Simulation summary

Task: estimate the r²SCAN result for Ru₃Nb₂Ca in #123.
Answer: calculated electronic band gap 0.00 eV

Task: estimate the r²SCAN+D4 result for C₆H₂F₄ in #14.
Answer: mean atomic volume 10.9 A^3/atom
Experimentally, it has a volume of 11.81 Å³/atom (173 K, diffraction).

Q: What does r²SCAN give for Ru₂BaO₆ in #162?
A: The density is 5.38 g cm⁻³, the decomposition energy ΔEd (compound minus competing phases) is -34 meV/atom and the cohesive energy per atom is 5.19 eV/atom.

Q: What does r²SCAN+D4 give for Dy₄Te₃S₄ in #12?
A: The mean atomic volume is 27.4 A^3/atom.

Task: estimate the r²SCANh result for BaW3O10 in P21/c.
Answer: mean atomic volume 14.0 A^3/atom

Q: What does an independent-particle absorption spectrum (r²SCAN, shifted to HSE06's gap) give for Y₄O₄S₃ in #38?
A: The calculated optical absorption edge minus bandgap is 0.66 eV, the Δn at 589 nm is 0.600 and the refractive index at 589 nm is 2.40.

Task: estimate the a fit to the RPA's screening (on r²SCAN's bands) result for SnMgP₂ in #122.
Answer: inverse screening length 1.16 Å⁻¹

Q: What does r²SCAN, of the electrons alone, at long wavelengths give for KSbS₂ in #15?
A: The birefringence Δn is 0.707 and the n is 2.305.

Q: What does r²SCAN+U, with HSE06's ε∞ give for CrVMoO7 in P-1?
A: The static relative permittivity is 8.0.

Task: estimate the r²SCAN result for the (211) face of NbSi in #62.
Answer: surface energy per unit area 1.59 J m⁻²

Task: estimate the r²SCAN+U result for NiTiTeO6 in P42nm.
Answer: density 5.67 g cm⁻³ and decomposition energy ΔEd (compound minus competing phases) -28 meV/atom

Task: estimate the r²SCAN, harmonic result for BaCu2S2 in Pnma.
Answer: maximum phonon frequency (r2SCAN) 300 cm^-1, lowest r2SCAN frequency of phonon modes that double the primitive cell (negative if imaginary) 33.3 cm^-1 and first phonon band gap edge ratio from r2SCAN (upper/lower, 1 when there is no gap) 1.13

Q: What does AMSET without the carriers' screening of phonons (r²SCAN's bands fitted to HSE06's, with spin-orbit coupling) give for In₄S₃ in #58 (temperature: 300, bands: hse06, carriers: holes, doping: 19)?
A: The hole mobility at 300 K (AMSET) is 67 cm²/Vs, the hole mobility μh at 300 K along the second-highest-mobility axis (AMSET) is 51 cm²/Vs, the polar optical phonon (POP) fraction of intrinsic hole scattering at 300 K is 96 %, the Fröhlich scattering rate for holes in the pristine material at 300 K is 73.7 per ps, the μp from AMSET at 300 K and 10¹⁹ holes/cm³ is 52 cm²/Vs and the AMSET electrical conductivity at 300 K for a hole concentration of 10¹⁹ cm⁻³ is 83 S/cm.

Task: estimate the the bands' velocities (r²SCAN, with PBEsol's spin-orbit correction) result for Ta₃ZrC₄ in #139.
Answer: r2SCAN plasma frequency 6.96 eV

Task: estimate the r²SCAN+DMFT at 600 K with U = 4.9 eV and a fixed double counting result for Fe₄VTi₅ in #123 (u: 4.9, double counting: fixed, bands: r2scan, kelvin: 600).
Answer: resistivity change with the assumed scattering rate scaled by 0.1 83 %

Q: What does revTPSS give for Bi₂CoY₆ in #189?
A: The total magnetic moment per atom is 0.00 μB/atom.

Q: What does r²SCAN+rVV10 give for Cd₂GeTe₄ in #82?
A: The BTE-calculated LTC along the a axis at 300 K using r2SCAN is 3.15 W/m-K, the κph(300 K) parallel to b from the Peierls–Boltzmann equation at the r²SCAN level is 3.15 W/m-K, the lattice thermal conductivity along the c axis at 300 K (BTE, r2SCAN) is 1.73 W/m-K, the cutoff MFP giving half of the total lattice thermal conductivity at 300 K by the BTE with the r2SCAN meta-GGA is 45.7 nm, the isotopically pure average lattice thermal conductivity at 300 K (r2SCAN, BTE) is 2.73 W/m-K and the four-phonon contribution to the total scattering rate of heat-carrying phonons at 300 K (BTE, r2SCAN) is 12.0 %.

Task: estimate the r²SCAN result for BeHo₆S₅ in #12.
Answer: r2SCAN product λ⟨ω²⟩ of EPC constant and mean square phonon frequency 214 meV² and Allen–Dynes logarithmic average frequency 17.8 meV

Task: estimate the r²SCAN result for Nb6Si5 in Ibam.
Answer: density 6.71 g cm⁻³, decomposition energy ΔEd (compound minus competing phases) 52 meV/atom, cohesive energy per atom 6.26 eV/atom and Fermi-level density of states 0.51 per eV per atom

Q: What does HSE06 give for HfCuRbSe₃ in #11?
A: The calculated minimum vertical gap between the valence and conduction bands is 1.19 eV.
When HfCuRbSe3 (Cmcm) is measured, the band gap is 1.2 eV (powder, diffuse reflectance).

Task: estimate the r²SCAN, quasi-harmonic to first order result for AlInO₃ in #194.
Answer: direction-averaged linear expansion coefficient αL(300 K) computed with the r2SCAN functional 5.4 10⁻⁶/K, mean linear CTE (300–1000 K, r2SCAN) 7.0 10⁻⁶/K, thermodynamic Gruneisen parameter γth at T = 300 K from the r2SCAN meta-GGA 1.19, r2SCAN thermal pressure coefficient at 300 K 3.26 MPa/K, coefficient of thermal expansion αa in the a direction at 300 K calculated with r2SCAN 6.8 10⁻⁶/K and αb (300 K, r2SCAN) 6.8 10⁻⁶/K

Q: What does r²SCANh, of the electrons alone, at long wavelengths give for BiYO₄ in #13?
A: The birefringence Δn is 0.084 and the n is 2.225.

Task: estimate the r²SCAN result for wurtzite MgTe.
Answer: E_f -1.06 eV/atom
In the lab, it shows a formation enthalpy of -209.3 kJ/mol (wurtzite, 298 K).

Q: What does r²SCAN give for RhSr₄O₆ in #167?
A: The density is 5.64 g cm⁻³, the decomposition energy ΔEd (compound minus competing phases) is -19 meV/atom and the cohesive energy per atom is 5.20 eV/atom.